Calculations on SnPb3Ge4 (space group I-42m) with r²SCAN yield an atomic volume of 31.1 Å³ per atom.
With GGA-PBEsol, we obtain for a (010)-oriented surface of WMoGeSi3 (space group Amm2) (9.1 Å film) a N(E) within ~0.2 eV of EF of 0.512 states/eV per atom.
Calculations on a neutral antimony monovacancy in Al2AsSb (space group P-4m2) (32-atom cell, from the pure elements) with r²SCAN (remark: doubtful: it includes the strain energy of another functional's geometry) yield a formation energy E_f of 3.32 eV.
With vdW-DF2, we obtain for a neutral Mo vacancy in WMoS4 (space group P-6m2) (24-atom cell) (remark: doubtful: the moment doesn't fit the electron count, so bands are partly filled on this k-mesh) a calculated electronic gap between occupied and empty levels of 0.000 eV.
With r²SCAN, we obtain for the (001) surface of W2MoSi4Ge2 (space group C2) (20.1 Å film) (remark: doubtful: it includes the strain energy of another functional's geometry) a surface formation energy of 1.58 J/m².
Calculations on the (100) surface of Zn5S4Te (space group I-4m2) (7.8 Å film) with GGA-PBEsol yield an ionisation energy of 5.05 eV.
Calculations on Al3P2As (space group Cm) with GGA-PBEsol yield a ΔHf of -0.52 eV atom⁻¹.
Calculations on substitutional antimony on the tantalum site in TaSnSe4 (space group P-3m1) (1 in 4) with LDA (remark: doubtful: it includes the strain energy of another functional's geometry) yield a ΔE_sub of 1.50 eV.
With GGA-PBEsol, we obtain for MnP-type NiSi an atomic volume of 11.8 Å³ per atom. Experimentally, it has a volume of 12.09 Å³/atom (diffraction).
Calculations on a (010)-oriented surface of CdHg4ZnSe6 (space group Cm) (19.2 Å film) with PBE+D3(BJ) yield a CBM depth below vacuum of 4.92 eV.
With MACE-MPA-0 (machine-learned potential), we obtain for a neutral carbon monovacancy in Ge2Si5C (space group Pmm2) (32-atom cell, from the pure elements) a formation energy E_f of 0.36 eV.
Calculations on NaSr3IrO6 (space group R-3c) with GGA-PBEsol yield a net magnetization of 0.18 Bohr magnetons per atom.